| compound | symmetry | system | functional | remark | result | measured |
|---|---|---|---|---|---|---|
| ScTlIn$_{2}$Br$_{6}$ | No. 225 | 8 GPa | PBE | - | cell volume per atom 30.2 Å³ per atom | - |
| Ta$_{2}$NbTi$_{2}$C$_{5}$ | No. 160 | uniaxial strain ε = -1% along [1$\bar{1}$00] | LDA | - | average DOS within approximately ±0.2 eV of the Fermi level 0.298 states/eV per atom; strain energy per atom 1.634 meV/atom; uniaxial normal stress (compression negative) -5.292 GPa | - |
| Nb$_{5}$TaN$_{6}$ | No. 187 | +2.4% biaxial (0001) strain at constant perpendicular cell length | PW91 | - | average DOS within approximately ±0.4 eV of the Fermi level 0.241 states/eV per atom | - |
| GaAl3O6 | R3 | +6.75% shear strain between [1-100] and [11-20] | r²SCAN | - | computed energy band gap 5.17 eV | GaAl3O6 (alloy, R-3c): band gap = 7.88 eV (film, XPS energy-loss onset) |
| GeTiO$_{4}$ | No. 149 | -0.5% (0001) biaxial strain | r²SCAN | - | lattice strain perpendicular to the (0001) planes 0.119 % | - |
| Al2SeS | P-6m2 | on the lattice of Ga2SeS | HSE06@PBE | - | computed energy band gap 1.71 eV | - |
| AlInN$_{2}$ | No. 122 | +3.6% (001) biaxial strain | MACE-MPA-0+D3(BJ) (machine-learned potential) | - | strain energy per atom 15.46 meV/atom; mean in-plane normal stress in the tension-positive convention 5.188 GPa | - |
| In4Al3P3As4 | R3m | +1% biaxial strain in the (0001) plane | PBE | doubtful: the gap is so narrow that the bands may be inverted | electron band mass 0.04 m0 | - |
| Zn$_{3}$Cd$_{3}$STe$_{5}$ | No. 8 | -1% (001) biaxial strain | Stillinger-Weber (force field) | - | strain energy per atom 1.707 meV/atom; mean in-plane normal stress in the tension-positive convention -0.938 GPa | - |
| Zr$_{2}$HfCN$_{2}$ | No. 44 | - | PBE | - | unit-cell parameter a 3.264 Å; cell length b 4.607 Å; unit-cell edge length c 9.809 Å; density ρ 9.028 g cm⁻³; mean nearest-neighbour distance 2.293 Å; smallest first-neighbour distance of hafnium 2.273 Å | - |
| FeTiI$_{6}$ | No. 146 | - | rVV10 | - | ΔH$_{f}$ -0.85 eV/atom | - |
| Nb8C3N5 | Amm2 | - | MACE-MPA-0 (machine-learned potential) | - | cell volume per atom 11.2 Å³ per atom | - |
| HfTiS4 | P2/m | at 4 GPa | HSE06 | doubtful: the step to a band edge, which was taken from another method's bands, may not hold here | computed E$_{g}$^dir 0.562 eV | - |
| AlGaIn2P4 | P-4m2 | -0.5% biaxial strain in the (001) plane | GFN1-xTB (tight binding) | - | strain energy per atom 0.348 meV/atom; mean in-plane normal stress in the tension-positive convention -0.471 GPa | - |
| InNi3 | Cmmm | on the lattice of PdNi3 | PBE | - | average DOS within approximately ±0.2 eV of the Fermi level 0.992 states/eV per atom; spin polarisation near the Fermi level -22.03 %; highest spin moment of any atom 0.230 μ_B | - |
| molybdenum disulfide (MoS$_{2}$) | - | two-dimensional structure, biaxial in-plane strain ε = +1% | HSE06 | - | computed E$_{g}$^dir 2.169 eV | - |
| zinc-blende InSb | F-43m | +1% biaxial strain in the (001) plane | PET-OMat-S (machine-learned potential) | without LO-TO splitting | ω$_{max}$(Γ) 158 cm^-1 | unstrained InSb (zincblende, F-43m): highest zone-centre phonon = 179.6 cm⁻¹ (300 K, polarized micro-Raman) |
| Cu$_{2}$CaGe$_{2}$ | No. 139 | lattice parameters set to CaCu$_{2}$Si$_{2}$ values | PBEsol | - | average DOS within approximately ±0.2 eV of the Fermi level 0.283 states/eV per atom; Drude ħω_p (rms average over x, y and z) 6.252 eV; unscreened plasma energy in the basal plane 5.693 eV; intraband plasma frequency ω$_{p}$ (E ∥ c) 7.240 eV; directionally averaged resistivity–mean free path product 11.71 10⁻¹⁶ Ω m²; bulk resistivity × MFP, basal plane 13.72 10⁻¹⁶ Ω m² | - |
| ReO3-type aluminum fluoride | - | - | PBEsol | - | electron band mass 0.56 m0 | - |
| SnGeSi | P3m1 | -1.2% uniaxial strain along [0001] | optB88-vdW | - | cell volume per atom 26.6 Å³ per atom | - |
| WAsBr | No. 187 | - | rSCAN | doubtful: it includes the strain energy of another functional's geometry | ΔH$_{f}$ 0.22 eV/atom | - |
| Hf2CoNi3Si4 | C222 | - | PBEsol | - | cell volume per atom 13.2 Å³ per atom | - |
| Fe$_{4}$ZrSr | No. 216 | 8 GPa | PBE | doubtful | Fermi-level density of states 1.437 states/eV per atom; spin polarisation near the Fermi level -31.61 % | - |
| MnCdO$_{2}$ | No. 12 | - | LDA+U | - | highest spin moment of any atom 4.452 μ_B | - |